D022 InPd₃, +2.25% uniaxial strain along [110] by DFT-HSE06 -> calculated energy gap 0.00 eV
AlO (Immm) by DFT-PBEsol -> calculated lowest direct bandgap 2.058 eV
Y-Pt-Cu compound Y₂Pt₃Cu (R3̄m) by DFT-r2SCAN -> density of states N(E) averaged over approximately EF ± 0.2 eV 0.506 states/eV per atom, isotropically averaged Drude plasma energy 4.086 eV, intraband plasma energy for polarisation parallel to the basal plane 3.544 eV, intraband plasma frequency ωp (E ∥ c) 4.996 eV, product of resistivity and electron mean free path, averaged over directions 14.25 10⁻¹⁶ Ω m², basal-plane ρλ 18.75 10⁻¹⁶ Ω m²
rubidium lithium tin chloride RbLiSnCl₆ (P312), at 1 GPa by r²SCAN+D3(BJ) -> min. optical phonon freq. at Γ (imag. as negative) 48.55 cm⁻¹, average high-frequency dielectric constant 2.686, zero-frequency electronic refractive index (directional average) 1.639, refractive index difference ne − no -0.068
lithium copper scandium sulfide LiCuSc₂S₄ (I4̄2m) by SevenNet-0 (machine-learned potential) -> bulk modulus K 50 GPa
ZnBeSi2As4 (I-4) by DFT-PBEsol (remark: doubtful) -> conduction-band effective mass 0.30 m_e
As₂BGa (P3m1), -1.2% biaxial strain in the (0001) plane by HSE03 -> calculated lowest direct bandgap 0.867 eV
InAu2Sb (Pm), +0.75% uniaxial strain along [010] by DFT-r2SCAN (remark: without LO-TO splitting) -> top zone-centre optical mode 141 cm⁻¹
ZnO (F-43m) by DFT (LDA) -> calculated energy gap 0.69 eV; vs experiment: band gap 3.27 eV (zinc blende)
cesium scandium lutetium sulfide Cs₂ScLuS₄ (P3̄m1) by DFT-PBEsol -> ε(0) 14.1
ordered Sc₀.₅Al₀.₅N (R3m), at 3 GPa by PET-OMAD-S (machine-learned potential) -> lattice thermal conductivity at room temperature, averaged over x, y and z 89.00 W/m·K, lattice thermal conductivity perpendicular to the c axis at room temperature 104.3 W/m·K, c-axis lattice thermal conductivity at room temperature 58.34 W/m·K, κl,avg (300 K, no isotope scattering) 89.08 W/m·K
Ti-Ta-Mo compound Ti₂TaMo₃ (Cmmm), +1% uniaxial strain along [100] by DFT-r2SCAN -> min. optical phonon freq. at Γ (imag. as negative) 119.8 cm⁻¹
L12 titanium trialuminide (Pm3̄m), +1% uniaxial strain along [110] by MEAM (force field) (remark: without LO-TO splitting) -> top zone-centre optical mode 374 cm⁻¹
S₅Se₅Sn₂Ti₃ (P3m1), on the lattice of Hf3Sn2S5Se5 by r²SCAN+D3(BJ) -> calculated lowest direct bandgap 0.215 eV
BiF₄Fr₂H₂Rb (I4/mmm) by DFT-PBEsol -> min. optical phonon freq. at Γ (imag. as negative) -149.9 cm⁻¹, average high-frequency dielectric constant 3.157, zero-frequency electronic refractive index (directional average) 1.777, refractive index difference ne − no 0.243
La-Ga-Al compound LaGa₂Al₂ (Fmmm) by DFT (LDA) -> volume 19.3 A^3/atom
ordered Hf₀.₅Zr₀.₅Cu (P4mm), on the lattice of HfZrAg2 by DFT-PBEsol -> ab-plane electron-phonon resistivity at room temperature 24.77 micro-ohm cm, c-axis ρe-ph at room temperature 37.56 micro-ohm cm, electron-phonon coupling strength λ 0.438, electronic mean free path ℓ at room temperature 4.755 nm
magnesium indium silicide Mg₅InSi (P4/mmm) by DFT-PBEsol (remark: doubtful: the k-mesh, or the interpolation on it, may be too coarse) -> density of states N(E) averaged over approximately EF ± 0.2 eV 0.336 states/eV per atom
MgBe2Se2S (Cc) by DFT-r2SCAN -> hole eff. mass (directional harmonic avg.) 0.504 m_e, largest normal-mode wavenumber at the simulation cell's Brillouin-zone center 541.0 cm⁻¹, alloy formation enthalpy from the Cc parent compounds MgBe₂Se₃ and MgBe₂S₃ -7.333 meV atom⁻¹
calcium cadmium arsenide CaCd₅As₄ (P3̄m1) by LAK (remark: doubtful: it includes the strain energy of another functional's geometry) -> formation energy -0.38 eV per atom
silver mercury gallium telluride AgHg₂GaTe₄ (I4̄2m) by DFT-HSE06 -> formation energy -0.34 eV per atom
LaSi5 (Immm) by DFT-HSE06 -> formation energy -0.15 eV per atom
ordered AuTe₀.₅S₀.₅ (Cmc2₁) by DFT-HSE06 (remark: doubtful: it relaxed to a cell whose proportions differ from the given one's by over 8%) -> formation energy 0.09 eV per atom
Au-Pt-Zn compound AuPt₂Zn (I4̄m2) by MACE-MPA-0 (machine-learned potential) -> second-order elastic constant C44 53.27 GPa, VRH Poisson's ratio 0.400, longitudinal sound velocity vl (polycrystalline) 3.516 km s⁻¹, polycrystalline shear wave velocity 1.434 km s⁻¹, Debye temperature (elastic) 192.6 K
SSeTe₄Zn₆ (I222), -1.6% biaxial strain in the (010) plane by r²SCAN+rVV10 -> energy difference ΔE with respect to the unstrained lattice 4.489 meV atom⁻¹, ⟨σ∥⟩ (tension positive) -1.976 GPa
ordered Mg₀.₂Zn₀.₈Se₀.₄Te₀.₆ (R3m), +2% uniaxial strain along [1-100], other dimensions held by DFT-PBEsol -> energy difference ΔE with respect to the unstrained lattice 2.683 meV atom⁻¹, axial stress under uniaxial loading (tensile positive) 1.595 GPa
yttrium lutetium vanadium selenide YLuV₂Se₈ (I4̄) by DFT-HSE06 -> largest normal-mode wavenumber at the simulation cell's Brillouin-zone center 359.6 cm⁻¹
Cs2MgGeCl6 (Fm-3m) by DFT-HSE06 -> volume 28.3 A^3/atom
Sc-Rh-Cu compound ScRhCu₂ (P4/mmm) by DFT-PBEsol -> Debye temperature (elastic) 392.5 K
Cl₆HgKNaPb (R3) by DFT (LDA) (remark: doubtful: it includes the strain energy of another functional's geometry) -> formation energy -1.41 eV per atom
RbYS2 (P63/mmc) by DFT-HSE06 -> volume 27.3 A^3/atom; vs experiment: RbYS2 (R-3m): volume 26.95 Å³/atom (302 K, diffraction)
Bi₂GeIn₄S (I4̄2m) by SCAN+rVV10 -> volume 32.2 A^3/atom